First-principles data

AlBAs2 (R3m), +0.8% equibiaxial strain in (0001) by PBEsol on HSE06 bands+SOC → μn (directional avg., T = 300 K) 359.1 cm² V⁻¹ s⁻¹, mean electron mobility in the plane of strain at room temperature 349.0 cm² V⁻¹ s⁻¹, out-of-plane electron mobility at room temperature under in-plane strain 379.4 cm² V⁻¹ s⁻¹, 300 K hole mobility μp, avg. over crystal directions 596.7 cm² V⁻¹ s⁻¹, average μh in the strain plane at room temperature 796.7 cm² V⁻¹ s⁻¹, p-type carrier mobility at room temperature, perpendicular to the plane of applied strain 196.7 cm² V⁻¹ s⁻¹
hexagonal close-packed Al by DFT-LDA → theoretical electronic band gap 0.00 eV [experimental value: Al (phase not stated): band gap = 0 eV (a metal, no gap)]
Na2Te (Fm-3m), at p = 4 GPa by DFT (PBE) → electron band mass 0.22 m0
rock-salt NaCl, uniaxial strain ε = -1.6% along [110] by DFT (PBEsol) (remark: without LO-TO splitting) → top zone-centre optical mode 178 1/cm [experimental value: NaCl (Fm-3m): highest zone-centre phonon = 164 cm⁻¹ (film, far-infrared transmission)]